Simulation summary

Q: What does PBEsol give for trigonal CaMg2Bi2 (P-3m1, No. 164)?
A: The formation energy is -0.57 eV per atom.

Q: What does optB88-vdW give for stibnite diantimony trisulfide?
A: The longitudinal speed of sound is 3.30 km/s, the transverse speed of sound is 1.83 km/s and the Debye temperature is 199 K.
As measured, Sb2S3 (Pnma) has a Debye temperature of 310 K (orthorhombic).

Q: What does r²SCAN0 give for scheelite-type lead molybdenum oxide?
A: The elastic constant C33 is 104 GPa, the elastic constant C44 is 27.8 GPa and the elastic constant C66 is 39.6 GPa.
Measurements on it find a C33 of 92 GPa (wulfenite, 298 K), a C44 of 26.4 GPa (single crystal, 293 K) and a C66 of 33.7 GPa (experiment of Coquin 1971).

Task: estimate the r²SCAN+D3 result for hcp rhenium (P63/mmc, No. 194).
Answer: isotropic shear modulus 185 GPa, isotropic Young's modulus 481 GPa, isotropic Poisson's ratio 0.300, elastic constant C11 669 GPa, elastic constant C12 304 GPa and elastic constant C13 233 GPa
When it is measured, the shear modulus is 180 GPa (polycrystal), the Young's modulus is 461 GPa (hcp), the Poisson's ratio is 0.29 (hcp, 298 K), the C11 is 613 GPa (hcp, single crystal), the C12 is 273 GPa (hcp) and the C13 is 206 GPa (single crystal, 298 K, adiabatic).

Task: estimate the optB88-vdW result for 1T-PtS2 (P-3m1) (remark: without LO-TO splitting).
Answer: highest zone-center phonon frequency 324 cm⁻¹
Experimentally, PtS2 (P-3m1) has a highest zone-centre phonon of 343 cm⁻¹ (film, Raman).

Q: What does PET-OMAD, Reuss's bound at 300 K, on a structure that the potential relaxed and DFT didn't give for cubic aluminium arsenide?
A: The bulk modulus is 66 GPa.
In the lab, it shows a bulk modulus of 77 GPa (zincblende).

Task: estimate the r²SCAN+D4 result for orthorhombic Na2ZnSn2S6 (Fdd2, No. 43).
Answer: calculated band gap 2.22 eV
In experiments on it, the band gap is 2.71 eV (orthorhombic).

Q: What does OFR2 give for cubic ErAu (Pm-3m, No. 221)?
A: The formation energy is -0.91 eV per atom.

Q: What does r²SCAN+rVV10 give for orpiment (arsenious sulfide) (P21/c, No. 14)?
A: The cohesive energy is 3.24 eV per atom.
Experiment gives As2S3 (phase not stated) a cohesive energy of 3.32 eV per atom (heats of formation).

Q: What does optB88-vdW give for monoclinic Pb3Bi(PO4)3 (Cc, No. 9)?
A: The formation energy is -2.06 eV per atom.

Q: What does r²SCAN0 give for tetragonal Sr2CuO2Cl2 (SCOC) (I4/mmm, No. 139)?
A: The formation energy is -2.45 eV per atom.

Q: What does HSEsol give for rhombohedral CsGeCl3 (R3m)?
A: The lattice constant a is 7.620 Å and the lattice constant c is 9.294 Å.

Q: What does HSEsol give for cubic barium metatitanate?
A: The isotropic shear modulus is 129 GPa, the isotropic Young's modulus is 319 GPa, the isotropic Poisson's ratio is 0.233, the elastic constant C11 is 348 GPa, the elastic constant C12 is 124 GPa and the elastic constant C13 is 124 GPa.
As measured, it has a Young's modulus of 120 GPa (cubic, ceramic, above Tc), a C11 of 214 GPa (cubic) and a C12 of 140 GPa (cubic). As measured, BaTiO3 (P4mm) has a shear modulus of 37 GPa (298 K) and a Poisson's ratio of 0.34 (296 K).

Q: What does r²SCAN0 give for cubic La2O3 (Ia-3)?
A: The lattice constant a is 11.344 Å.
In the lab, it shows a = 11.3 Å (body-centred cubic).

Task: estimate the vdW-DF-cx result for orthorhombic SrMgSnSe4 (Fdd2, No. 43).
Answer: volume 28.3 Å³ per atom
In experiments on it, the volume is 28.47 Å³/atom (293 K, diffraction).

Q: What does LDA give for orthorhombic CuSe3Br (Pmna, No. 53)?
A: The bulk modulus is 27 GPa.

Task: estimate the optB86b-vdW result for cubic Cr23C6 (Fm-3m, No. 225).
Answer: volume 9.9 Å³ per atom
Experiment gives it a volume of 10.41 Å³/atom (diffraction).

Task: estimate the revTPSS result for A15 V3Ge (Pm-3n, No. 223).
Answer: net magnetic moment 0.00 μB per atom

Task: estimate the r²SCANh result for cubic Laves phase NbCr2.
Answer: formation energy 0.47 eV per atom
In the lab, it shows a formation enthalpy of -20.9 kJ/mol.

Task: estimate the optB86b-vdW result for monoclinic Y2Mo4O15 (P21/c, No. 14).
Answer: formation energy -2.55 eV per atom

Q: What does MS2 give for Na2SiO3 (Cmc21)?
A: The calculated band gap is 4.33 eV.

Task: estimate the HSE06+D3 result for monoclinic LiYbW2O8 (P2/c, No. 13) (remark: in its own antiferromagnetic order).
Answer: net magnetic moment 0.00 μB per atom

Q: What does r²SCAN+D3 give for Heusler Co2TiAl?
A: The formation energy is -0.62 eV per atom.
Measurements on it find a formation enthalpy of -220 kJ/mol (powder, 298 K, high-temperature direct synthesis calorimetry).

Task: estimate the rev-vdW-DF2 result for orthorhombic La3LuSe6 (Pnnm, No. 58).
Answer: formation energy -2.04 eV per atom